GGA-PBE predicts that Pt₂GeSi [#14] has a density of 12.64 g/cm³, a mean distance to the nearest neighbour of 2.465 Å, a lattice constant a of 7.389 Å, a lattice constant b of 6.095 Å, a lattice constant c of 5.727 Å and a β of the conventional cell of 90.04 °. GGA-PBE predicts that CdNiSe₂ [#160] (+0.8% biaxial strain in the (0001) plane) has a net moment of 0.27 μB/atom. PET-OMat-S+D3(BJ) (machine-learned potential) predicts that MgZn₃O₄ [#121] (-1.5% biaxial strain in the (100) plane) has a volume of 12.0 Å³/atom. GGA-PBE gives a sheet of InGaSe3 (+2% uniaxial strain in its plane, at right angles to a shortest lattice vector, other dimensions held) (remark: doubtful) an electron affinity of 5.88 eV. PBE0 gives InGa₃TeSe₃ [#156] (+0.75% biaxial strain in the (0001) plane) a calculated smallest direct gap of 1.642 eV. GGA-PBEsol predicts that ScInN2 [C2] (remark: doubtful: it includes the strain energy of another functional's geometry) has an energy of formation of -0.90 eV/atom. PBE0 predicts that InScNP [#156] has a calculated smallest direct gap of 2.309 eV. GGA-PBEsol predicts that a sheet of SnSe2 has an ionization energy of 5.97 eV. GGA-PBEsol gives HfZrSnS6 [P3m1] a density of states within about 0.2 eV of the Fermi level of 0.387 states/eV per atom. SevenNet-l3i5+D3(BJ) (machine-learned potential) gives KLaZr2O6 [Amm2] a volume of 14.5 Å³/atom. GGA-PBE predicts that CdSnZnO₃ [#25] has a volume of 17.7 Å³/atom. HSEsol gives fluorite TiO₂ [#225] a calculated band gap of 2.48 eV. In the lab, TiO2 (TiO2(B)) shows a band gap of 3.0 eV (n-type). PBEsol0 gives Ba₂SnTiO₆ [#123] a calculated band gap of 4.29 eV. GGA-PBE predicts that CuPt-ordered In₂PAs (+3% biaxial strain in the (0001) plane) has a lattice constant a of 4.412 Å, a lattice constant c of 20.66 Å, a density of 4.798 g/cm³, a mean distance to the nearest neighbour of 2.625 Å, a shortest distance from P to its first shell of neighbours of 2.584 Å and a longest distance from P to its first shell of neighbours of 2.660 Å. RPBE predicts that a nanosheet of BiSb₃Te₆ has an energy of formation of -0.17 eV/atom. r²SCAN predicts that a nanosheet of InS (remark: doubtful) has a hole mass (harmonic mean over directions) of 4.616 m_e. DFT-LDA gives Cu₂TlSe₂ [#139] a volume of 19.3 Å³/atom. GLLB-SC predicts that Al₄AsSb₃ [#8] (+1.5% biaxial strain in the (010) plane, other dimensions held) (remark: doubtful) has a mean electron mass of 0.14 m_e. GGA-PBE predicts that BaSrRu₂O₆ [#44] (+1.6% biaxial strain in the (001) plane) has a longest distance from Ru to its first shell of neighbours of 2.052 Å and a strain normal to the (001) plane of -1.305 %. r²SCAN predicts that Ga₂PSb [#160] (on the lattice of In2PSb) has a calculated band gap of 0.00 eV. GGA-PBEsol gives FeCoB₂ [#31] (+3% biaxial strain in the (001) plane) a density of states within about 0.2 eV of the Fermi level of 0.643 states/eV per atom, a spin polarisation near the Fermi level of -68.08 %, a largest spin moment on one atom of 1.186 μB, an energy relative to the unstrained cell of 20.55 meV/atom and a mean in-plane stress, positive in tension of 14.47 GPa. GGA-PBEsol predicts that BPO₄ [#154] (at 15 GPa) has an enthalpy relative to the P3121 structure of 0.000 meV/atom. PW91 gives TeMoO₆ [#87] (remark: doubtful: it includes the strain energy of another functional's geometry) an energy of formation of -1.35 eV/atom. GGA-PBEsol predicts that Cd₃MgZn₂O₆ [#157] (-1% uniaxial strain along [11-20]) (remark: without LO-TO splitting) has a top optical phonon of 544 cm-1. SevenNet-l3i5+D3(BJ) (machine-learned potential) gives W3MoSe6Te2 [Pm] a bulk modulus of 51 GPa. GGA-PBEsol gives SrTiO₃ [#38] a density of 5.144 g/cm³, a mean distance to the nearest neighbour of 2.068 Å, a lattice constant a of 3.893 Å, a lattice constant b of 5.514 Å, a lattice constant c of 5.519 Å and a shortest distance from Ti to another atom of 1.901 Å. In the lab, SrTiO3 (isometric, Pm-3m) shows a density of 5.13 g/cm³ (single crystal). HSE06@PBE predicts that SnMgO2 [P4mm] has a calculated band gap of 2.22 eV. DFT-LDA gives Si₃Ge₅ [#215] (+0.5% biaxial strain in the (001) plane) a lowest optical phonon at the zone centre (negative if imaginary) of 89.89 cm⁻¹. SevenNet-0 (machine-learned potential) predicts that B2 NiSi [#221] has a volume of 11.6 Å³/atom. In the lab, NiSi (Pnma) shows a volume of 12.09 Å³/atom (diffraction). GGA-PBE predicts that ScPb₂BiO₆ [#225] (remark: doubtful) has a hole mass (harmonic mean over directions) of 1.626 m_e. GGA-PBEsol predicts that LaGaTe₂H₂ [#25] has a density of states within about 0.2 eV of the Fermi level of 0.223 states/eV per atom. MACE-MPA-0 (machine-learned potential) gives rock-salt ZrS [Fm-3m] a volume of 17.9 Å³/atom. Experimentally, ZrS (P4/nmm) has a volume of 19.88 Å³/atom (diffraction).